Computed values

| formula | space group | case | method | result | measured |
|---|---|---|---|---|---|
| PbIn16Se7S16 | C2 | - | HSEsol | density 4.31 g/cm³; energy above competing phases 80 meV/atom | - |
| perovskite SrIrO3 | - | (120) surface plane | r2SCAN | work function 4.63 eV | SrIrO3 (orthorhombic perovskite, Pnma): work function = 5.3 eV (film, XPS secondary electron cut-off) |
| In4SnSe2S6 | Cm | - | r²SCAN+rVV10 | bulk modulus 58 GPa | - |
| Hg6SiSe8 | P-42m | - | the study of doping limits (r²SCAN+rVV10, against HSE06's band edges) | p-type doping limit above the valence-band top 0.28 eV; n-type doping limit below the conduction-band bottom -0.47 eV | - |